When PbSi2Ge3 (P3m1) (cell parameters taken from SnSi2Ge3) is calculated with GGA-PBEsol, the DOS near EF (about ±0.2 eV) is 0.164 states/eV per atom.
We ran r2SCAN+D3(BJ) on Ag2H2PCl (Amm2) and found that its DOS near EF (about ±0.2 eV) is 0.063 states/eV per atom.
When eta2-AlCu (C2/m) (-2.4% equibiaxial strain in (001)) is calculated with PW91, the DOS near EF (about ±0.2 eV) is 0.197 states/eV per atom.
When Fe2CoPtNi4 (Pmmm) is calculated with GGA-PBEsol, the DOS near EF (about ±0.2 eV) is 0.616 states/eV per atom, the degree of spin polarisation around EF is -46.39 % and the maximum site-projected spin moment is 2.855 Bohr magnetons.
When MoV4N5 (R-3m) (under 8 GPa) is calculated with rSCAN, the DOS near EF (about ±0.2 eV) is 0.784 states/eV per atom.
We ran LAK on Tl2SbBi (P4/mmm) (on the lattice of In2SbBi) and found that its DOS near EF (about ±0.2 eV) is 0.433 states/eV per atom.
We ran GGA-PBEsol on NiCu2Al (R-3m) (under uniaxial strain of +2.25% in the [0001] direction, other dimensions fixed) and found that its DOS near EF (about ±0.2 eV) is 0.619 states/eV per atom, its avg. Fermi velocity vF is 4.402 10⁵ m/s, its energy relative to the unstrained structure is 4.908 meV atom⁻¹ and its stress along the uniaxial loading direction (positive for tension) is 5.913 GPa.
When Hf3Zr3C4 (P3m1) is calculated with GGA-PBEsol, the DOS near EF (about ±0.2 eV) is 0.213 states/eV per atom.
When a two-dimensional crystal of TaAsCl (uniaxial strain of +3.2% parallel to the shortest primitive vector, no Poisson relaxation) is calculated with GGA-PBEsol, the DOS near EF (about ±0.2 eV) is 0.605 states/eV per atom and the uniaxial stress (tension positive) is 1.222 N/m.
When a sheet of WMoReS6 (+2.4% uniaxial strain in its plane, at right angles to a shortest lattice vector) is calculated with DFT-LDA, the DOS near EF (about ±0.2 eV) is 0.416 states/eV per atom.
When BaTl2 (P63/mmc) is calculated with rSCAN (remark: doubtful), the DOS near EF (about ±0.2 eV) is 0.143 states/eV per atom.
When MgMo4Al (C2/m) is calculated with GGA-PBE, the DOS near EF (about ±0.2 eV) is 0.784 states/eV per atom.
We ran WC on TaC (P63/mmc) and found that its DOS near EF (about ±0.2 eV) is 0.421 states/eV per atom and its avg. Fermi velocity vF is 6.493 10⁵ m/s.
We ran GGA-PBE on Ni2AuIn3 (Cmmm) (uniaxial strain ε = +2% along [010]) and found that its DOS near EF (about ±0.2 eV) is 0.530 states/eV per atom, its energy relative to the unstrained structure is 1.970 meV atom⁻¹ and its stress along the uniaxial loading direction (positive for tension) is 1.893 GPa.
When Ag4PdCuSn2 (Pm) (+1.5% biaxial strain in the (001) plane) is calculated with r²SCAN, the DOS near EF (about ±0.2 eV) is 0.290 states/eV per atom.
When Mn2PdSSe2 (P3m1) (cell parameters taken from Mn2NiSSe2) is calculated with GGA-PBEsol, the DOS near EF (about ±0.2 eV) is 0.465 states/eV per atom, the degree of spin polarisation around EF is 13.49 % and the maximum site-projected spin moment is 3.571 Bohr magnetons.
When AlB2-type HfB2 (+1.6% equibiaxial strain in (0001)) is calculated with GGA-PBEsol, the DOS near EF (about ±0.2 eV) is 0.107 states/eV per atom, the energy relative to the unstrained structure is 9.148 meV atom⁻¹ and the average in-plane stress (tensile positive) is 9.234 GPa.
We ran PBE+rVV10L on C15 YIr2 (Fd-3m) (+1% biaxial strain in the (001) plane, other dimensions held) and found that its DOS near EF (about ±0.2 eV) is 0.622 states/eV per atom.
When a two-dimensional crystal of CuCdAsBr is calculated with GGA-PBEsol, the DOS near EF (about ±0.2 eV) is 0.243 states/eV per atom.
We ran PBE+D3(BJ) on AuGaSSe (P-6m2) and found that its DOS near EF (about ±0.2 eV) is 0.350 states/eV per atom.
When W3Mo (R-3m) (+3.6% (11-20) biaxial strain, out-of-plane dimension fixed) is calculated with r²SCAN, the DOS near EF (about ±0.2 eV) is 0.445 states/eV per atom, the avg. Fermi velocity vF is 7.526 10⁵ m/s, the energy relative to the unstrained structure is 82.91 meV atom⁻¹ and the average in-plane stress (tensile positive) is 21.37 GPa.
When IrPtGe2 (Pmn21) (-1.6% equibiaxial strain in (001)) is calculated with r²SCAN, the DOS near EF (about ±0.2 eV) is 0.135 states/eV per atom, the energy relative to the unstrained structure is 8.547 meV atom⁻¹ and the average in-plane stress (tensile positive) is -5.366 GPa.
In the lab, unstrained HfN (Fm-3m) shows a C11 of 679 GPa (295 K, neutron scattering). In the lab, unstrained HfN (cubic, Fm-3m) shows a shear modulus of 202 GPa. In the lab, unstrained HfN (rock salt, Fm-3m) shows a Young's modulus of 498 GPa (orientation average from single-crystal elastic constants) and a C12 of 119 GPa. We ran GGA-PBE on HfN (Fm-3m) (on the lattice of InN) and found that its DOS near EF (about ±0.2 eV) is 0.353 states/eV per atom, its avg. Fermi velocity vF is 9.660 10⁵ m/s, its Voigt–Reuss–Hill shear modulus is 110.6 GPa, its Young's modulus (Voigt–Reuss–Hill average) is 272.1 GPa, its C11 is 346.9 GPa and its C12 is 78.98 GPa.
We ran GGA-PBEsol on PbCuO2 (P4/mmm) and found that its DOS near EF (about ±0.2 eV) is 0.329 states/eV per atom and its avg. Fermi velocity vF is 4.777 10⁵ m/s.